Simulation summary

YAlN2 (P3m1, #156), biaxially strained by +3% in the (0001) plane; HSE06@PBE; theoretical direct band gap: 2.946 eV
BN (Fmm2, #42), biaxially strained by -3% in the (010) plane; HSE06@PBE; theoretical direct band gap: 6.156 eV; vs measured: BN (hexagonal layered, P63/mmc): smallest direct gap 6.36 eV (film, 300 K, photocurrent excitation spectroscopy)
rhombohedral KNbO3, at p = 2 GPa; DFT (PBEsol); theoretical direct band gap: 2.881 eV
T2-MgAl2C2; HSE06@PBE; theoretical direct band gap: 3.924 eV